Calculated properties

Au3Al in I4/mmm; HSE (remark: doubtful: it includes the strain energy of another functional's geometry); ΔHf -0.22 eV atom⁻¹
Ti2AlC in R3m; r²SCAN; ΔHf -0.80 eV atom⁻¹
MgPtF₆ (magnesium platinum fluoride) in P3̄1c, #163; DFT-LDA (remark: doubtful: it includes the strain energy of another functional's geometry); ΔHf -2.41 eV atom⁻¹
NbAlRu intermetallic in Pmma, #51; PET-OMAD-S (machine-learned potential); ΔHf -0.30 eV atom⁻¹
BaZrO₃ (barium zirconium oxide) in I4/mcm, #140; GGA-PBEsol; ΔHf -3.43 eV atom⁻¹ [measured: BaZrO3 (Pm-3m): formation enthalpy = -1780 kJ/mol (298 K, Barin's thermochemical tables)]
SrVAlS₄ (strontium vanadium aluminum sulfide) in P4/nbm, #125; r2SCAN+D3(BJ)-ATM; ΔHf -1.61 eV atom⁻¹
Sc4CGa2 in I4/mmm; SevenNet-0 (machine-learned potential); ΔHf -0.59 eV atom⁻¹
HfNbO₄ (hafnium niobium oxide) in P4̄2₁m, #113; GGA-PBEsol; ΔHf -3.00 eV atom⁻¹